rhombohedral K4PI (R-3m, No. 166)
functional: r²SCAN
enthalpy of formation: -0.82 eV/atom

trigonal Hf2ZrS6 (P-3m1, No. 164)
functional: PBE+D3(BJ)
mass per unit volume: 5.471 g cm⁻³
average nearest-neighbor distance ⟨dNN⟩: 2.543 Å
a: 3.610 Å
c-axis lattice parameter: 17.23 Å
average of the 6 shortest interatomic distances from the Zr site: 2.552 Å

trigonal TiO2 (titanium(IV) oxide) (P3221, No. 154), +0.8% strain applied along the [1-100] axis
functional: GFN1-xTB (tight binding)
mean atomic volume: 17.1 A^3/atom
experimental value: unstrained TiO2 (P42/mnm): volume 10.40 Å³/atom (diffraction)

tetragonal V4FeSiC2 (I4/mcm, No. 140)
functional: PBE
mean atomic volume: 10.6 A^3/atom

tetragonal Na4AsI (I4/mmm, No. 139)
functional: PBE
mean atomic volume: 32.3 A^3/atom

rhombohedral Pb7S4Se3 (R-3m, No. 166)
functional: PBEsol
mean atomic volume: 26.8 A^3/atom

orthorhombic CsAlSeTe (Fmmm, No. 69)
functional: PBE
calculated direct band gap: 2.248 eV

rhombohedral PdNi (R-3m, No. 166)
functional: LDA
a: 2.626 Å
c-axis lattice parameter: 12.38 Å
mass per unit volume: 11.13 g cm⁻³
average nearest-neighbor distance ⟨dNN⟩: 2.560 Å